Computed values

## OH⁻-induced Ge–Ge cleavage of Ge(GeH3)2(OH)-GeH3 in water (cluster model for Ge), with 3 extra explicit water molecules and 1 M etchant, via an associative route
ωB97M-V/C-PCM//B3LYP-D4 results
remark: this method missed its lab check
free energy of the product complex with respect to the isolated reactants at 25 °C: 18.7 kJ mol⁻¹

## the gas-phase dissociative ionization e⁻ + GaCl(AsH3) → GaCl + AsH3⁺ + 2 e⁻
r2SCAN-D4//ωB97X-D3(BJ) results
remark: not checked against measurements
thermochemical threshold at 0 K: 9.84 eV

## amorphous Ga-Zn oxide (Ga:Zn = 1:2), Zn atom (bonded to 4 O; 3.27 Å from the defect) at an O vacancy holding one H (charge -1; as H on metal; the missing O was bonded to 4 Zn; nearest metals Zn at 1.6 Å, Zn at 1.8 Å, Zn at 1.9 Å, Zn at 2.1 Å and Zn at 2.9 Å)
r2SCAN results
remark: not checked against measurements; a learned potential made the glass; it may ionize in a larger cell; metals trap two of the electrons, and in HSE06 such forms are almost never as stable as charge +1; without the cell's charged background, about 0.2 eV higher per unit of positive charge; with the core hole its sign may differ
ΔEB(Zn 1s, initial state) with respect to the pristine-film Zn average: -0.65 eV
initial-state zinc 1s core-electron binding energy minus that of the same atom without the defect: -0.34 eV

## monoclinic HfO2 (No. 14), nitrogen–hydrogen defect pair (N_i–H_i), total spin moment of 0 μB in the 0 charge state and 1 μB in the -1 charge state
HISS + one-dimensional multiphonon theory with HSE06 coupling results
remark: a lower electronic state was found; one charge is never the lowest (negative U); the host also self-traps holes; other routes probably dominate; such values missed their lab check badly, and real capture can be far faster
hole capture cross section by direct multiphonon emission at 300 K for the defect in charge state -1: 1.4e-19 cm²

## ullmannite-type PdSbTe, geometry optimized at the r²SCAN level
r2SCAN results
ρ₀λ product (constant mean free path approximation): 20.4 ×10⁻¹⁶ Ω m²

## amorphous InGaZnO4 cooled from the melt at 270 K/ps, Ga atom (neighbours O at 1.82, 1.82, 1.84 and 1.91 Å; nearest metal Zn at 2.99 Å; 4.48 Å from the defect) at an O vacancy (charge +1; the missing O was bonded to 1 In and 3 Zn; nearest metals In at 1.8 Å, Zn at 2.2 Å, Zn at 2.4 Å, Zn at 2.5 Å and Ga at 3.5 Å)
r2SCAN results
remark: not checked against measurements; a learned potential made the glass; it may ionize in a larger cell; this method's Ga and In couplings were 30 to 70% too small in two measured radicals; the isotropic part lacks core polarization; this form is never the stable one in HSE06
isotropic component of the ⁶⁹Ga hyperfine coupling tensor: 127 MHz
principal value of A(⁶⁹Ga) with the smallest magnitude: 123 MHz
principal ⁶⁹Ga HFCC (middle in magnitude): 123 MHz
largest-magnitude principal component of the gallium-69 hyperfine interaction: 135 MHz

## self-trapped holes (a peroxide at charge +2) in amorphous In-Ga-Zn oxide (In:Ga:Zn = 1:4:1), charge +2, as a peroxide ion, with O bonded to In at 2.16 Å, Ga at 2.17 Å, and O bonded to Ga at 1.88 Å, Zn at 2.14 Å, Ga at 2.31 Å
r2SCAN results
remark: a learned potential made the glass
d(O–O): 1.495 Å
highest defect-mode frequency in the harmonic, fixed-host approximation: 864 cm⁻¹
avg. Bader charge per atom of that O: -0.71 e

## methylated a-SiO2 representing SiOCH, with surface densities of 2.8 nm⁻² for Si-CH3 and 1.4 nm⁻² for OH, reaction MoOF4 → MoOF3* + F* (opening one of the surface's Si-O bonds), 1.45 nm² supercell, gas pressure 10 Pa
transition-state theory on rev-vdW-DF2//r2SCAN+rVV10 results
remark: this method missed its lab check on sticking probabilities; a higher saddle may lie on the way; one patch of a glass that a learned potential made; the slab may have a lower form; with estimated vibrations
log10 of the forward rate constant from the adsorbed state (s⁻¹) at 250 °C: 2.6

## amorphous multicomponent oxide with In, Ga and Zn cations in a mole ratio of 4:2:3, O atom (bonded to 1 In and 2 Ga; 3.80 Å from the defect) at an O vacancy holding two H (charge +2; as one H on metal and a hydroxyl; the missing O was bonded to 2 In and 2 Ga; nearest metals Ga at 1.8 Å, Ga at 2.2 Å, In at 2.4 Å, In at 2.5 Å and Zn at 3.5 Å)
r2SCAN results
remark: not checked against measurements; a learned potential made the glass; without the cell's charged background, about 0.2 eV higher per unit of positive charge; with the core hole its sign may differ
ΔEB(O 1s, initial state) with respect to the pristine-film O average: -0.32 eV
initial-state oxygen 1s core-electron binding energy minus that of the same atom without the defect: 0.07 eV

## filled beta-Mn-type Mo3Re2C
r2SCAN results
a-axis length: 6.901 Å
experiment: a = 6.86 Å (X-ray diffraction)

## SiH4 adsorbed on bare GaP(110), coverage 0.80 per nm², intact
r2SCAN+rVV10 in VASP results
remark: this method missed its lab check
E_ads (negative for stable adsorption): -0.39 eV

## Mg–P pair (neutral atoms, isolated), lowest electronic state found, relative to the separated-atom limit
scalar-relativistic MP2 results
remark: not checked against measurements
interatomic potential at 0.9 Å: 70.32 eV
interatomic potential at 1 Å: 47.99 eV
interatomic potential at 1.1 Å: 33.86 eV
interatomic potential at 1.2 Å: 24.38 eV
interatomic potential at 1.3 Å: 17.66 eV
interatomic potential at 1.4 Å: 12.72 eV

## Cl elimination from adsorbed cyclo[CH(SiCl)CHCHCHCH] to adsorbed cyclo[CH(Si)CHCHCHCH] plus adsorbed Cl on the Si-terminated NbSi2(10-12) surface
RPBE//rev-vdW-DF2 results
remark: the barrier may be too low, as DFT didn't follow the whole path
transition-state energy relative to the adsorbed reactant: 0.36 eV

## monoclinic (P21/c) ZrO2 with La on 3.12% of the cation sites, Gd on 3.12% of the cation sites and compensating vacancies on 1.56% of the O sites, stress-free, one quasi-random Zr30LaGdO63 cell
LDA results
mean static dielectric constant at fixed strain: 19.8
lowest eigenvalue of the clamped static dielectric tensor: 16.5
intermediate principal value of the clamped static dielectric tensor: 20.8
highest principal component of the static clamped-strain permittivity: 22.1

## clean (0001)-oriented α-Al2O3 surface, C atom (in C2H5; bonded to 3 H and C) of reacted ZnEt2 (split into C2H5Zn (on O) and C2H5 (on Al)), surface coverage 0.73 nm⁻²
HSE06 ΔSCF on r2SCAN+rVV10 geometries results
remark: its lab check passed, but had no case like this; other products may be lower
C 1s core-level binding energy (CLBE, from the surface's pre-adsorption vacuum level, aligned to one measured peak): 288.95 eV

## non-crystalline Si3N4 with 4.3 surface NH2 and 4.3 surface NH per square nanometer, reaction N-H* + AlMe2(OiPr) → N-AlMe2* + iPrOH (AlMe2(OiPr) = isopropoxodimethylaluminium), 1.16 nm² supercell, gas pressure 10 Pa
transition-state theory on optB88-vdW//r2SCAN+rVV10 results
remark: not checked against measurements; its edge-sharing tetrahedra may be unusually reactive; one patch of a glass that a learned potential made; the slab has a lower form
Ea,des of the gaseous product at 250 °C (Arrhenius): 0.94 eV
log10 of the rate coefficient for desorption of the gaseous product in s⁻¹ at 250 °C: 8.4

## SiH3OH* on Mo(110)
rev-vdW-DF2 results
remark: some starts fell apart, so it may be short-lived
ΔE_ZPE,ads: -0.05 eV
net QTAIM charge on the adsorbate: -0.66 e
adsorption-induced work function change at a coverage of one adsorbate per 1.12 nm²: -0.17 eV
ω_max of the adsorbate (harmonic): 3723 cm⁻¹

## amorphous In-Ga-Zn oxide (In:Ga:Zn = 1:1:2), O atom (bonded to 1 In, 1 Ga and 2 Zn; to 1 In, 1 Ga and 1 Zn without the defect; 3.84 Å from the defect) at interstitial H (charge +1; as a hydroxyl; nearest metals Zn at 2.3 Å, Zn at 2.5 Å, Ga at 2.5 Å, In at 2.9 Å and Ga at 3.0 Å)
LAK on r2SCAN geometries results
remark: such values missed their lab check; a learned potential made the glass
¹⁷O NMR quadrupolar coupling parameter C_Q: 2.19 MHz

## N_O in amorphous In-Ga-Zn-O (In:Ga:Zn = 3:2:1), parent site O, CN = 4: Ga (2.00 Å), In (2.15, 2.17, 2.23 Å)
HISS results
remark: a learned potential made the glass; not checked against measurements, and a related check on crystals missed; a single hole may be bound too weakly; one site in one model
donor ionization energy (+/0): 1.21 eV
E_CBM - E(0/-): 1.10 eV
E(+/0) - E_VBM: 1.85 eV
acceptor ionization energy (0/-): 1.97 eV

## otherwise Cl-passivated Si(001)-(2 × 1) surface, reaction AsH2C(CH3)3(g) → AsHC(CH3)3* + H* (dissociative adsorption) at the two atoms of one dimer (bare Si and bare Si), 2.36 nm² surface cell
rev-vdW-DF2//r2SCAN+rVV10 results
remark: not checked against measurements
adsorption energy prior to reaction (negative values indicate binding): -1.66 eV
product energy relative to the isolated reactants: -2.34 eV

## capacitor at V = 0 (film: wurtzite Al0.67Sc0.33N (0001), both electrodes: TiN (111) with Ti termination), 8 cation planes thick, ordered alloy with zigzag chains of the rarer cation, rock-salt TiN strained to fit the film, abrupt single-domain model, with 2/3 N added for each outermost cation at its top interface, polarized toward the top interface, at the interface that the polarization points toward
r2SCAN+rVV10 results
remark: not checked against measurements; the electrode is strained by up to 5.6%
N(film)–Ti(electrode) contacts per unit interface area: 21.7 per nm²
minimum distance between N in the film and Ti in the electrode: 1.95 Å
average N(film)–Ti(electrode) contact distance: 2.00 Å
Al(film)–Ti(electrode) contacts per unit interface area: 10.9 per nm²
minimum distance between Al in the film and Ti in the electrode: 3.11 Å
average Al(film)–Ti(electrode) contact distance: 3.22 Å

## monoclinic ZrO2 (P21/c), Te on O's site, on the O site with 3 Zr neighbours at a mean 2.09 Å, net spin 0 μB at charge +2 and 1 μB at charge +1, in a metastable form at charge +1
HSE06 results
remark: it has rearranged away from the named sites; one charge is never the lowest (negative U); such values missed their lab check
E_rel (q = +2, from the q = +1 geometry): 1.55 eV
S (q = +2, from the q = +1 geometry): 49
ħω_eff, charge state q = +2, along the +2/+1 configuration coordinate: 28 meV
E_rel (q = +1, from the q = +2 geometry): 1.51 eV
S (q = +1, from the q = +2 geometry): 57
ħω_eff, charge state q = +1, along the +2/+1 configuration coordinate: 23 meV

## (100)-oriented rhodium with a clean surface, surface unit cell of 1.15 nm²
r2SCAN+rVV10 results
remark: its electronic state is in doubt
work function: 5.20 eV

## CuAl (No. 12), (1 1 0) surface plane, outer planes as cut: Cu/Al/Cu/Al at depths of 0.0/0.2/0.6/1.0 Å, axes: 12.1 × 4.1 × 6.9 Å
optB88-vdW//rev-vdW-DF2 results
remark: not checked against measurements
surface energy σ (at mid-range chemical potentials): 1.5 J m-2

## gaseous Htriaz, name: 1,3-diisopropyltriazene
ωB97X-D3(BJ) results
r_min(C–H bond): 1.100 Å
longest C–H bond distance: 1.105 Å
d(C–C): 1.527 Å
r_min(C–N bond): 1.462 Å
longest C–N bond distance: 1.471 Å
minimum N-N bond length: 1.239 Å

## oxygen vacancy near the a-HfO2/a-InGa3Zn2O8 interface, 1.0 Å from interface 1 in a-HfO2, coordinated by 3 Hf
HSE06 results
remark: one site in one model; one charge is only metastable; includes a wider rearrangement of the stack; a lower structure may be missing; this method missed its lab check; includes rebonding
vertical transition level relative to the a-InGa3Zn2O8 valence band maximum, q = +1 → +2: 2.30 eV
Franck-Condon relaxation energy in charge state +2 after the vertical transition from +1: 2.90 eV
ΔQ (+2/+1): 36.6 amu^½ Å

## clean (111) facet of Cu, reaction [C11H19O2]* + Ru(tmm)(CO)3 → [C11H19O2]Ru(tmm)(CO)2* + CO (Ru(tmm)(CO)3 = tricarbonyl(trimethylenemethane)ruthenium) at a full inhibitor layer of 2,2,6,6-tetramethyl-3,5-heptanedione (enol) (bound by Hthd → C11H19O2* + ½ H2; 1.3 per nm²), 1.48 nm² supercell, gas pressure 10 Pa
transition-state theory on optB88-vdW//r2SCAN+rVV10 results
remark: not checked against measurements; from a constrained structure, not a true saddle; with estimated vibrations
base-10 logarithm of the per-site net rate in s⁻¹ at 150 °C, assuming no competing reactions: -16.8
base-10 logarithm of the per-site net rate in s⁻¹ at 250 °C, assuming no competing reactions: -13.7
base-10 logarithm of the per-site net rate in s⁻¹ at 350 °C, assuming no competing reactions: -11.5

## (110) facet of IrAl, Al/Ir-terminated, with adsorbed AlCl, 1.02 nm² surface supercell
r2SCAN+rVV10//rev-vdW-DF2 results
remark: not checked against measurements
E_ads per adsorbate at 7.8 nm⁻² (average, negative = bound): -3.66 eV
E_ads per adsorbate at 8.8 nm⁻² (average, negative = bound): -3.52 eV

## the reaction EtCpH* → (EtCp)* + H* on Ru(10-15), EtCpH: 1-ethylcyclopentadiene
r2SCAN+rVV10//rev-vdW-DF2 results
remark: not checked against measurements
energy of reaction with all species adsorbed separately: -0.42 eV

## formation of MoO2Br* and NH2* from MoO2(NH2)Br* on the Mo/N-terminated (001) facet of β-phase Mo2N
rev-vdW-DF2 results
remark: this method missed its lab check
transition-state energy relative to the adsorbed reactant: 0.91 eV

## clean Mo(110) vs. a-Si3N4, σ(NH2) = 4.3 nm⁻², σ(NH) = 4.3 nm⁻², initial uptake of Mo(CO)6 after the inhibitor butanal (100 Pa; a full layer wherever it stays), 10 Pa precursor partial pressure
transition-state theory on r2SCAN+rVV10 (no better than guessing on published processes) results
remark: this method missed its lab check on sticking probabilities; first steps on ideal surfaces, not a film's selectivity; one patch of a glass that a learned potential made; the slab has a lower form; this approach missed its lab check on selectivity; uptake on Mo(110) may be too low
decadic logarithm of the uptake rate ratio r(Mo(110))/r(Si3N4) at 150 °C: -39.7
decadic logarithm of the uptake rate ratio r(Mo(110))/r(Si3N4) at 250 °C: -32.7
decadic logarithm of the uptake rate ratio r(Mo(110))/r(Si3N4) at 350 °C: -28.0

## the gas-phase reaction Cu(NEt2) → Cu(NHEt) + C2H4
transition-state theory on PBE0-D3(BJ) results
remark: not checked against measurements
lg(k∞/s⁻¹) at T = 200 °C: -10.3
lg(k∞/s⁻¹) at T = 300 °C: -6.1
lg(k∞/s⁻¹) at T = 400 °C: -3.2